Crystal, Space group, System, Method, Result, experimental value
Ag, -, at p = 15 GPa, MACE-MPA-0 (machine-learned potential), atomic volume 16 Å3/atom, Ag (Fm-3m) at ambient pressure: volume = 16.87 Å³/atom (diffraction)
fcc Zr, -, -, optB88-vdW, mean density of states in a window of roughly ±0.2 eV centred on EF 1.487 states/eV per atom; Fermi-surface average of vF 4.936 10⁵ m/s; Hill shear modulus 31.59 GPa; aggregate Young's modulus Y (VRH) 85.16 GPa; elastic constant C11 117.2 GPa; elastic constant C12 81.29 GPa, "Zr (P63/mmc): shear modulus = 35.2 GPa (298 K); Zr (hexagonal, P63/mmc): Young's modulus = 94.5 GPa (298 K)"
Ti2RuAl, P4/mmm, -, SevenNet-l3i5 (machine-learned potential), B0 156 GPa, -
Na2HgO2, I4/mmm, at 2.5 GPa, rev-vdW-DF2, calculated band gap 1.6 eV, -